Simulation summary

We ran HSE06+D3 on an atomically thin sheet of trigonal PbZnSeTe in #156 (1 layer) and found that its calculated band gap is 1.96 eV.

When a neutral N self-interstitial (N$_{\mathrm{i}}$) in trigonal Ti$_3$TaAl$_2$N$_2$ in #156 (32-atom cell, from the pure elements) is calculated with rSCAN (remark: doubtful: it includes the strain energy of another functional's geometry), the formation energy is -1.29 eV.

We ran r2SCAN on RuLaBa2O6 in R-3 and found that its largest spin moment on one atom is 2.099 μB. When RuLaBa2O6 (P-1) is measured, the ordered moment is 1.96 μB (powder, for Ru, neutron diffraction).

When Ag3Cu2 in I4/mmm is calculated with r2SCAN, the calculated band gap is 0.00 eV.

We ran HSE06 on a neutral Br vacancy (V$_{\mathrm{Br}}$) in tetragonal CsO$_4$Br in #141 (24-atom cell) (remark: doubtful: the run may have ended in a false, metastable or unconverged electronic or spin state) and found that its net spin moment of the cell is 3 μB and its largest spin moment on one atom is 0.515 μB.

We ran PBEsol on Co-site Ru (Ru$_{\mathrm{Co}}$) (site 3 of 4) in rhombohedral Rh$_3$Co$_4$ in #160 (6.25% Ru) and found that its density of states within about 0.4 eV of the Fermi level is 1.379 states/eV per atom, its spin polarisation near the Fermi level is -17.87 %, its net spin moment of the cell is 27.58 μB and its largest spin moment on one atom is 1.880 μB.

When Cr-site Mn (Mn$_{\mathrm{Cr}}$) in cubic HfWCr$_4$ in #216 (1 in 16) is calculated with rMS-RPBEl (remark: doubtful: it includes the strain energy of another functional's geometry), the substitution energy is -0.08 eV.

We ran PBEsol+DMFT on In-site Bi (Bi$_{\mathrm{In}}$) in Cu3Au-type Ni$_3$In (1 in 8) and found that its largest lasting moment of a d shell in the paramagnet is 0.184 μB and its largest instantaneous moment of a d shell is 0.999 μB.

When trigonal TaWN in #156 is calculated with MGGAC, the density of states within about 0.4 eV of the Fermi level is 0.609 states/eV per atom.

When monoclinic HgCd$_3$S$_2$Se$_2$ in #8 is calculated with HSE06, the lattice constant a is 7.382 Å, the lattice constant b is 4.261 Å, the lattice constant c is 14.14 Å, the density is 5.760 g/cm³, the mean distance to the nearest neighbour is 2.593 Å and the mean distance from Hg to its 4 nearest neighbours is 2.627 Å.

When Ag substituting for Zn in CaRhZn in C2/m (1 in 12) is calculated with SevenNet-l3i5 (machine-learned potential), the substitution energy is 0.61 eV.

When a neutral Pd vacancy (V$_{\mathrm{Pd}}$) in tetragonal MgLa$_2$Pd$_2$ in #127 (30-atom cell) is calculated with HSE06, the density of states within about 0.4 eV of the Fermi level is 0.604 states/eV per atom.